Q: What does PBEsol+DMFT give for Ti2N in R-3m, #166 (8 GPa)?
A: The long-time d-shell moment in the paramagnet (maximum over sites) is 0.140 Bohr magnetons, the largest instantaneous d-electron local moment is 1.553 Bohr magnetons and the quasi-particle mass in units of the bare band mass is 1.200.

Q: What does hybrid DFT (HSE06) give for W2IrCo in I4/mmm, #139?
A: The DOS within ~0.2 eV of E_F is 0.332 states/eV per atom, the average Fermi velocity is 8.716 10⁵ m/s, the Hill-averaged shear modulus G_H is 181.3 GPa, the Hill Young's modulus E_H is 462.0 GPa, the c11 is 485.2 GPa and the c12 is 321.9 GPa.

Task: estimate the vdW-DF-cx result for Cd2N2Se3S3 in P1, #1.
Answer: DOS within ~0.4 eV of E_F 0.183 states/eV per atom

Q: What does HISS give for Sn2Si2CGe3 in Cm, #8?
A: The V/N is 21.0 Å3/atom.

Task: estimate the DFT (r2SCAN) result for Zr4GaO2S in P-6m2, #187 (with the lattice vectors of Zr4GaN2S).
Answer: average distance from each atom to its closest neighbor 2.419 Å and average O-site bond length (6 nearest neighbors) 2.316 Å

Q: What does DFT (r2SCAN) give for Hf2Nb3V3S12 in P1, #1?
A: The enthalpy of formation is -1.22 eV/atom.

Q: What does optB88-vdW give for NbRu3 in I4/mmm, #139?
A: The enthalpy of formation is -0.08 eV/atom.

Q: What does r2SCAN+D3(BJ) give for LuHAt2 in P6_3/mmc, #194 (remark: without LO-TO splitting)?
A: The maximum zone-center phonon frequency (no LO-TO splitting) is 873 cm-1.

Experiment gives MnRu2Sb (Fm-3m) an ordered moment of 4.4 μB (for Mn, neutron diffraction).
Task: estimate the hybrid DFT (HSE06) result for MnRu2Sb in Fm-3m, #225.
Answer: DOS within ~0.2 eV of E_F 0.320 states/eV per atom, spin polarization around the Fermi energy 63.70 % and maximum site-projected spin moment 4.153 Bohr magnetons

When In2Te5 (C2/c) is measured, the volume is 35.19 Å³/atom (diffraction).
Task: estimate the r2SCAN+rVV10 result for In2Te5(I).
Answer: V/N 35.1 Å3/atom

Task: estimate the DFT (r2SCAN) result for ZnIn3PTe3Se in P1, #1.
Answer: enthalpy of formation -0.52 eV/atom

Q: What does r2SCAN+D3(BJ) give for BeAuVO4 in I-4, #82 (remark: doubtful)?
A: The average ε_∞ is 5.333 and the directionally averaged long-wavelength refractive index is 2.309.